First-principles data

## Sr3HfNb2O9 [P4/mmm]
LAK results
remark: doubtful: it includes the strain energy of another functional's geometry
E_f: -3.26 eV/atom

## Gd2Ir2RhAl9 [Cmcm]
PBE+U results
E_f: -0.84 eV/atom

## TiSnS4 [P3m1], biaxial ε_∥ = +1%, (0001) plane
MACE-MPA-0+D3(BJ) (machine-learned potential) results
atomic volume: 20.9 Å³ per atom

## PbSrHfSnO6 [Pmmm], at 9 GPa
PBE results
lowest zone-center optical phonon frequency (negative if imaginary): -165.2 cm^-1

## monostrontium ruthenate (SrRuO3) [Pm-3m], fixed SrNbO3 cell
PBE results
electronic DOS in a window of about ±0.2 eV centered on the Fermi energy: 0.316 states/eV per atom

## CaRuO2Se [P4/mmm], at 10 GPa
PBE results
remark: doubtful
net magnetization: 0.09 Bohr magnetons per atom

## Mo3ReS8 [P-6m2], at 6 GPa
GFN1-xTB (tight binding) results
remark: doubtful: it relaxed to a cell whose proportions differ from the given one's by over 8%
electronic DOS in a window of about ±0.4 eV centered on the Fermi energy: 0.224 states/eV per atom

## hafnium(IV) oxide (HfO2) [Pca21], biaxial ε_∥ = -0.75%, (001) plane
PBE results
atomic volume: 11.1 Å³ per atom
experiment: unstrained HfO2 (P21/c): volume = 11.53 Å³/atom (diffraction)

## FeCo2 [R3m], biaxial ε_∥ = +3%, (10-10) plane
PBEsol results
lattice constant c: 11.36 Å
theoretical density: 8.400 g/cm³
mean nearest-neighbor separation: 2.383 Å
minimum distance from Fe to its nearest neighbors: 2.300 Å
first-shell Fe bond distance (max.): 2.879 Å
strain perpendicular to the (10-10) plane: -2.133 %

## ordered W0.5Mo0.5Te2, 2D slab, biaxially strained in plane by +0.8%
GLLB-SC results
electron effective mass: 0.36 m₀

## zinc blende gallium mononitride, (001) plane strained biaxially by +1.5%, remaining dimensions unchanged
GW (G0W0@PBE) results
computed minimum vertical band gap: 2.317 eV
experiment: unstrained GaN (zincblende, F-43m): band gap = 3.3 eV (0 K, direct)

## Bi5SbSe4Te5 [Cm], (001) plane strained biaxially by +2.4%, remaining dimensions unchanged
SevenNet-l3i5+D3(BJ) (machine-learned potential) results
E_strain: 9.283 meV atom⁻¹
mean biaxial stress (tension positive): 1.902 GPa

## HfZrSiPd [Pm], fixed HfZrSiGe cell
rev-vdW-DF2 results
electronic DOS in a window of about ±0.2 eV centered on the Fermi energy: 0.748 states/eV per atom

## SnGeSi4 [C2221]
LDA results
electron effective mass: 0.26 m₀

## ordered Zn0.5Hg0.5Te [R3m], (0001) plane strained biaxially by +2%, remaining dimensions unchanged
PBE results
E_strain: 6.148 meV atom⁻¹
mean biaxial stress (tension positive): 1.624 GPa

## IrNiGe2 [Pmn21], biaxial ε_∥ = +2%, (001) plane
PET-OMat-S (machine-learned potential) results
atomic volume: 15.2 Å³ per atom

## ordered Hf0.75Zr0.25O2 [Amm2]
r2SCAN+rVV10 results
remark: doubtful
orientationally averaged effective hole mass (harmonic average): 1.157 m₀

## NbZrCN [P4/mmm], -0.5% uniaxial strain along [100]
MACE-MPA-0 (machine-learned potential) results
E_strain: 0.335 meV atom⁻¹
uniaxial stress (tension positive): -1.828 GPa

## SiCO4 [P63mc]
HSE06@PBE results
computed minimum vertical band gap: 7.548 eV

## In3BN4 [P3m1]
SevenNet-l3i5 (machine-learned potential) results
remark: without LO-TO splitting
highest Γ-point phonon frequency: 1101 cm^-1

## quartz (silicon(IV) oxide) [P3221], biaxial ε_∥ = +1%, (0001) plane
PBEsol results
a-axis lattice constant: 4.997 Å
lattice constant c: 5.434 Å
theoretical density: 2.547 g/cm³
mean nearest-neighbor separation: 1.621 Å
minimum distance from Si to its nearest neighbors: 1.621 Å
first-shell Si bond distance (max.): 1.624 Å
experiment: unstrained SiO2 (α-quartz, P3121): a = 4.91, c = 5.41 Å, density = 2.7 g/cm³

## InGaSe3 [R-3]
BLYP results
computed bandgap energy: 0.00 eV

## 2H-TaS2 [P63/mmc]
optB88-vdW results
remark: doubtful: it includes the strain energy of another functional's geometry
E_f: -1.28 eV/atom
experiment: formation enthalpy = -354 kJ/mol (powder, Kubaschewski's thermochemical tables)

## WSSe [Pm], biaxial ε_∥ = -3.6%, (001) plane
GW (G0W0@PBE) results
computed minimum vertical band gap: 1.333 eV
experiment: WSSe (alloy, P63/mmc): optical gap = 1.77 eV (1 layer, micro-photoluminescence peak)